formula & symmetry & system & theory & remark & result & experiment \\
\hline
L12 PtFe$_{3}$ & - & Pt-site Cd, 1 in 8 & DFT (PBEsol) & - & substitutional energy 1.42 eV & - \\
Sn$_{6}$MgCa & No. 123 & - & r2SCAN+SOC & - & electronic density of states near the Fermi level (within about 0.4 eV) 0.431 states/eV per atom & - \\
PtGeTe & No. 29 & - & hybrid DFT (HSE06) & - & computed band gap E$_{g}$ 0.34 eV & - \\
CoIr$_{8}$ & No. 139 & - & DFT (r2SCAN) & - & elastic tensor component C$_{33}$ 605.1 GPa; elastic tensor component C$_{44}$ 261.8 GPa; isotropic Poisson ratio (VRH) 0.245; longitudinal acoustic velocity (polycrystalline average) 5.585 km s⁻¹; polycrystalline transverse sound velocity 3.245 km s⁻¹; Debye temperature from elastic constants 446.9 K & - \\
InCo$_{2}$U$_{2}$ & No. 127 & U-site La, 1 in 12 & DFT (PBEsol) & - & substitutional energy -0.42 eV & - \\
Zn$_{3}$HgCd$_{4}$Se$_{8}$ & No. 8 & neutral Cd monovacancy (site 1 of 4), 32-atom cell & DFT (r2SCAN) & - & computed max. energy gap near E$_{F}$ 1.028 eV; computed ε(lowest unoccupied) − ε(highest occupied) 0.000 eV & - \\
CrCaNaH$_{6}$ & No. 216 & - & hybrid DFT (HSE06) & - & computed max. energy gap near E$_{F}$ 4.093 eV; computed ε(lowest unoccupied) − ε(highest occupied) 4.093 eV; largest local spin magnetic moment μ$_{spin}$ 2.251 Bohr magnetons & - \\
1T-PtSe2 & P-3m1 & - & HSE06+D3(BJ) & - & electronic density of states near the Fermi level (within about 0.4 eV) 0.141 states/eV per atom & - \\
Pd$_{3}$PtMg$_{2}$ & No. 65 & neutral interstitial B atom, 36-atom cell, from the pure elements & DFT (PBEsol) & - & E$_{f}$ 0.63 eV & - \\
Ag$_{2}$Pt$_{3}$ & No. 139 & - & r2SCAN+SOC & - & computed band gap E$_{g}$ 0.00 eV & - \\
TiZrSi$_{2}$Te$_{2}$ & No. 99 & - & HISS & doubtful: it relaxed to a cell whose proportions differ from the given one's by over 8% & electronic density of states near the Fermi level (within about 0.4 eV) 0.197 states/eV per atom & - \\
AuBa$_{2}$Sb & No. 123 & neutral Au monovacancy, 32-atom cell, from the pure elements & optB88-vdW & doubtful: it includes the strain energy of another functional's geometry & E$_{f}$ 1.07 eV & - \\
Ga$_{4}$V$_{2}$Ca & No. 139 & (1 0 1) facet, 12.1 Å film & DFT (r2SCAN) & - & mean nearest-neighbour distance 2.563 Å; distance between the top and bottom atomic planes of the slab 10.65 Å; shortest nearest-neighbor distance 2.187 Å & - \\
PbFAt & - & Pb-site Sb in a sheet, 1 in 8 & DFT (r2SCAN) & - & substitutional energy 2.20 eV & - \\
LiPbBr3 & P21/m & Ga substituting for Pb, 1 in 6 & DFT (PBEsol) & doubtful: it relaxed to a cell whose proportions differ from the given one's by over 8% & total magnetization of the cell 1 Bohr magnetons; largest local spin magnetic moment μ$_{spin}$ 0.353 Bohr magnetons & - \\
Cu$_{2}$NiSc$_{3}$ & No. 65 & - & hybrid DFT (HSE06) & doubtful: it includes the strain energy of another functional's geometry & ΔH$_{f}$ -0.35 eV atom⁻¹ & - \\
Sc$_{2}$SbTe & No. 160 & neutral Te monovacancy, 28-atom cell, from the pure elements & SevenNet-0 (machine-learned potential) & - & E$_{f}$ 3.43 eV & - \\
Sn$_{2}$TiBa$_{3}$O$_{9}$ & No. 164 & Ba-site Lu (site 1 of 2), 1 in 6 & DFT (r2SCAN) & - & a-axis length 5.789 Å; lattice constant c 7.076 Å; mean dopant–neighbour distance over the 12 closest atoms 2.783 Å; relative change in volume per atom 0.018 % & - \\
MgRb$_{2}$Cl$_{2}$Br$_{2}$ & No. 139 & - & optPBE-vdW & - & V/N 31.2 Å^3/atom & - \\
PdBaS$_{2}$ & - & thin (110)-oriented layer, about 11 Å thick, with Sr for the outermost Ba & HSEsol & - & ionisation energy 4.63 eV & - \\
Zn$_{4}$Cr & No. 87 & (1 1 0) facet, 8.4 Å film & MACE-MPA-0 (machine-learned potential) & - & surface energy γ 0.91 J/m2 & - \\
IrAu2Zn5 & C2/m & neutral B interstitial, 32-atom cell & DFT (r2SCAN) & - & electronic density of states near the Fermi level (within about 0.4 eV) 0.258 states/eV per atom & - \\
L12 Pt3Sn & Pm-3m & Al substituting for Sn, 1 in 8 & DFT (r2SCAN) & - & a-axis length 4.009 Å; mean dopant–neighbour distance over the 12 closest atoms 2.784 Å; relative change in volume per atom -1.174 % & - \\
B2 InLa & - & neutral La monovacancy, 32-atom cell & r2SCAN+rVV10 & - & electronic density of states near the Fermi level (within about 0.4 eV) 0.667 states/eV per atom & - \\
CaSrSSe & No. 160 & neutral antisite S on the Se sublattice, 28-atom cell & hybrid DFT (HSE06) & - & computed max. energy gap near E$_{F}$ 3.191 eV; computed ε(lowest unoccupied) − ε(highest occupied) 3.191 eV & - \\
Hg$_{2}$SeTe & No. 115 & Te-site Cl, 12.5% Cl & DFT (r2SCAN) & - & a-axis length 4.525 Å; lattice constant c 12.73 Å; mean dopant–neighbour distance over the 4 closest atoms 2.990 Å; relative change in volume per atom 0.381 % & - \\
Ag2HgGeTe4 & I-4 & - & DFT (r2SCAN) & - & a-axis length 6.424 Å; lattice constant c 12.54 Å & - \\
Ta$_{4}$Ti$_{3}$SiC$_{4}$ & No. 156 & neutral antisite Ta on the Ti sublattice (site 3 of 3), 48-atom cell & r2SCAN+SOC & - & electronic density of states near the Fermi level (within about 0.4 eV) 0.465 states/eV per atom & - \\
Nb$_{2}$Ta$_{5}$N$_{7}$ & No. 187 & - & BEEF-vdW & - & ΔH$_{f}$ -1.08 eV atom⁻¹ & - \\
PrLi$_{3}$Sb$_{2}$ & No. 164 & - & HSE03 & - & computed band gap E$_{g}$ 0.00 eV & - \\
Sb$_{2}$S$_{2}$Se & No. 160 & - & HSE06+D3(BJ) & - & computed max. energy gap near E$_{F}$ 0.656 eV; computed ε(lowest unoccupied) − ε(highest occupied) 0.656 eV & Sb2S2Se (alloy, Pnma): band gap 1.42 eV (film, optical transmission) \\
In$_{4}$ScY$_{3}$ & No. 123 & neutral antisite In on the Y sublattice (8-fold site), 32-atom cell, from the pure elements & DFT (PBEsol) & - & E$_{f}$ 1.14 eV & - \\